DFT results

We ran PBEsol on the (10-10) surface of 6H-ZnS (P63mc) (10.9 Å film) and found that its computed bandgap energy is 0.98 eV. In experiments on bulk ZnS (6H, P63mc), the band gap is 3.84 eV.
When a (100)-oriented surface of SrCoNiAs2 (I-4m2) (4.0 Å film) is calculated with PBE, the computed bandgap energy is 0.00 eV.
When Zn3SeTe2 (P3m1) is calculated with RPBE+D3, the computed bandgap energy is 0.76 eV.
We ran r2SCAN on a (110) film of SnPbS2 (about 12 Å thick ({100} on the underlying cubic axes), with Mg for the outermost Pb) and found that its computed bandgap energy is 1.27 eV.
We ran HSE06@PBE on Li3NbTeS3 (R3m) and found that its computed bandgap energy is 3.34 eV.
We ran HSEsol on a (10-10)-oriented surface of Mg3Zn2CdO6 (P31m) (5.0 Å film) and found that its computed bandgap energy is 3.56 eV.
We ran HSE06 on a 2D slab of ordered GaTe0.5S0.5 and found that its computed bandgap energy is 2.53 eV.
When the (100) surface of D022 VPt3 (I4/mmm) (7.7 Å film) is calculated with r2SCAN, the computed bandgap energy is 0.00 eV.
We ran PBEsol0 on BiSbBr6 (C2) and found that its computed bandgap energy is 3.65 eV.
When a (110)-oriented surface of 3C-SiC (4.6 Å film, hydrogen-capped) is calculated with HSE06@PBE, the computed bandgap energy is 3.72 eV. When bulk SiC (β, sphalerite, F-43m) is measured, the band gap is 2.3 eV (298 K).
We ran HSE06@PBE on a (001)-oriented surface of reidite (ZrSiO4) (I41/a) (5.2 Å film) and found that its computed bandgap energy is 6.25 eV. In the lab, bulk ZrSiO4 (I41/amd) shows a band gap of 7.1 eV (estimate from synchrotron-excited luminescence spectra).
When a (0001)-oriented surface of Ta2MoCo9 (R-3m) (6.1 Å film) is calculated with r2SCAN, the computed bandgap energy is 0.00 eV.